| formula | space group | theory | V/N [Å³/atom] | measured |
|---|---|---|---|---|
| B2 Mg1 O4 | Pbcn, #60 | DFT-r2SCAN | 10 | - |
| Nb1 O8 V3 | Cm, #8 | r²SCAN+U | 12 | - |
| Au1 Ga1 I4 | I-4, #82 | optB86b-vdW | 37 | - |
| Heusler alloy Ru2TiGe | - | DFT-r2SCAN | 14 | - |
| Nb8Mn | C2/m | DFT-r2SCAN | 18 | - |
| Mg1 Ni2 O3 | Immm, #71 | DFT-r2SCAN | 9 | - |
| La2Co2Ag | Cmmm | DFT-r2SCAN | 23 | - |
| Na2IrO3 | C2/m | DFT-r2SCAN | 11 | - |
| In3 La1 S6 | P21/m, #11 | r²SCAN+rVV10 | 22 | - |
| low quartz (SiO2) | - | DFT-r2SCAN | 13 | volume 12.55 Å³/atom (diffraction) |
| Be1 Cd1 P4 Si2 | I-4, #82 | DFT-r2SCAN | 19 | - |
| Mn(SeO3)2 | P21/c | r²SCAN+U | 14 | - |